DFT results

r2SCAN gives NaSr4O4F (I4/m) a theoretical band gap of 4.09 eV. r2SCAN gives Na3NiAu2Bi3 (P-62m) (slab: large) a r²SCAN ΔE_ads(H) of -0.17 eV. r2SCAN+rVV10 gives HfTaSe4 (P2/m) an E_exf of 21.2 meV/Å^2. HSE06 gives tetragonal lanthanum vanadate (I41/amd) a theoretical E_g^dir of 4.61 eV and a theoretical E_g^SOC of 4.58 eV. Experiment gives LaVO4 (monoclinic monazite, P21/c) a band gap of 3.5 eV (powder). HSE06 gives CeGeO4 (I41/a) a theoretical E_g^dir of 3.28 eV. HSE06 gives magnesium aluminate (R3m) a theoretical E_g^dir of 5.27 eV. r2SCAN gives TaNbHg (P4/nmm) a ρ_calc of 13.72 g/cm3, an energy relative to competing phases of 160 meV/atom, an atomization energy per atom of 4.79 eV per atom and a total DOS at the Fermi energy of 0.71 per eV per atom. r2SCAN gives LiSc4Fe3Ir8 (Pm-3m) a volume per atom of 14.9 Å³/atom. an estimate of Ce³⁺'s light (r2SCAN+U ΔSCF and a learned potential's force constants) predicts that Sr3Lu(BO3)3 (P63mc) (remark: in a strongly distorted host) has an estimated Stokes shift of the Ce³⁺ emission of 0.48 eV and an estimated spectral width of each of the two luminescence bands of trivalent cerium at 300 K of 294 meV. r2SCAN+rVV10 predicts that SnSe2 (Pnma) has a ρ_calc of 5.85 g/cm3, an energy relative to competing phases of 81 meV/atom and an atomization energy per atom of 3.32 eV per atom. Measurements on SnSe2 (P-3m1) find a cohesive energy of 3.03 eV per atom (heats of formation). Measurements on SnSe2 (trigonal, P-3m1) find a density of 6.01 g/cm³. r2SCAN predicts that BaMg2Sb2 (P-3m1) has a magnetic moment of 0.00 μ_B/atom. r2SCAN gives the (21-1) surface of LiCr4N5 (P-1) a surface formation energy of 1.16 J m⁻².